Simulation summary

With G₀W₀@r²SCAN, plus r²SCAN's shift by spin-orbit coupling, we obtain for Zn₂Mo₃O₈ (P6₃mc, hexagonal) (geometry optimized at the r²SCAN+U level) a computed bandgap energy of 2.9 eV. In the lab, it shows a band gap of 1.55 eV (single crystal, photoelectrochemical photocurrent spectrum).

Calculations on β-ruthenium tetraphosphide (P-1, triclinic) (geometry optimized with r2SCAN) with PBE0 yield a computed bandgap energy of 2.6 eV. When it is measured, the band gap is 0.64 eV (h, triclinic, powder, 400 to 550 K, thermal gap, twice the resistivity activation energy, resistivity vs temperature).

Calculations on neodymium orthoferrite perovskite with r²SCAN0 (remark: 4f levels left out) yield a computed bandgap energy of 5.1 eV. Experimentally, it has an optical gap of 2.06 eV (orthorhombic).

Calculations on palladium iodate (Pbca, orthorhombic) (using the r2SCAN-rVV10 relaxed structure) with HSE06 hybrid DFT yield a computed bandgap energy of 2.9 eV.